DFT results

We ran HSEsol on orthorhombic BaIn2La2Se7 (space group No. 55) and found that its calculated least direct gap is 1.46 eV. When orthorhombic AgCd2GaS4 (space group No. 31) is calculated with PBE+D3, the calculated least direct gap is 1.12 eV. Experiment gives it an optical gap of 2.15 eV (orthorhombic, 300 K). We ran r2SCAN0 on BaPd(IO3)4 (space group P1) and found that its calculated least direct gap is 5.06 eV. In the lab, BaPd(IO3)4 (P1) shows a band gap of 1.97 eV (UV-vis diffuse reflectance). We ran revPBE on Ce3Pd3Bi4 (space group I-43d) and found that its calculated least direct gap is 0.17 eV.